Computed values

Y3TaN4 (Cmmm) by PBEsol => frequency of the lowest Γ-point optical mode (negative values denote imaginary frequencies) 110.0 1/cm, e-ph coupling constant 0.562, electron MFP at 300 K 7.009 nm
GaAl2As3 (I-4m2), ε_[001] = +1%, uniaxial by PET-MAD-S 1.6 (machine-learned potential) => E(ε) − E(0) 0.521 meV/atom, uniaxial stress (+ tensile, − compressive) 0.731 GPa
Sn4GeTe5 (I4) by r²SCAN (remark: without LO-TO splitting) => maximum zone-center phonon frequency (no LO-TO splitting) 146 1/cm
Ta3Si2 (P4/mbm) by rMS-RPBEl => volume per atom 15.6 Å^3/atom
Ba3Sr3Te2Se4 (C2) by HSE06 => calculated VBM–CBM gap 2.63 eV
SnInPSe (P3m1) by PET-OMAD-S+D3(BJ) (machine-learned potential) => polycrystalline shear modulus in the Voigt-Reuss-Hill approximation 25.56 GPa, isotropic Young's modulus in the Voigt–Reuss–Hill (VRH) scheme 64.42 GPa, C11 91.92 GPa, C12 26.79 GPa, C13 27.45 GPa, C33 61.90 GPa
Rh3Pd3Zn3InGa2 (Cmm2), at 8 GPa by HSE06 (remark: without LO-TO splitting) => maximum zone-center phonon frequency (no LO-TO splitting) 255 1/cm
Mg2Ru2O8ClF (Cm) by r²SCAN => volume per atom 16.4 Å^3/atom
AgCuZnPbTe4 (I-4) by r²SCAN => D(E) averaged from about 0.2 eV below to about 0.2 eV above E_F 0.289 states/eV per atom
PbZnS2 (Pmn21) by optPBE-vdW => formation energy -0.73 eV per atom
AuMnSb (P4/nmm) by PBEsol (remark: not the ground state) => D(E) averaged from about 0.2 eV below to about 0.2 eV above E_F 0.632 states/eV per atom, electron spin polarization in an energy window around E_F -2.24 %, largest single-site spin moment (m_max) 3.156 μB; vs experiment: AuMnSb (F-43m): ordered moment 4.2 μB (for Mn)
SiGe (P2_1) by HSE06 => calculated direct band gap 1.496 eV
ScYN2 (Pmmn) by PET-OMat-S (machine-learned potential) => volume per atom 13.1 Å^3/atom
CrB-type vanadium monoboride (Cmcm) by WC => D(E) averaged from about 0.2 eV below to about 0.2 eV above E_F 0.301 states/eV per atom, average Fermi velocity 4.004 10⁵ m/s
Sn2Ge2STe3 (R3m) by PET-OMat-S (machine-learned potential) => frequency of the lowest Γ-point optical mode (negative values denote imaginary frequencies) 34.61 1/cm, direction-averaged lattice contribution to the thermal conductivity at 300 K 1.006 W/m-K, κ_ph(300 K) perpendicular to the c axis 1.183 W/m-K, κ_ph ∥ c at 300 K 0.650 W/m-K, average lattice thermal conductivity of the isotopically pure crystal at 300 K 1.011 W/m-K
ScAuGaAl4 (P4/mmm) by OFR2 => volume per atom 17.5 Å^3/atom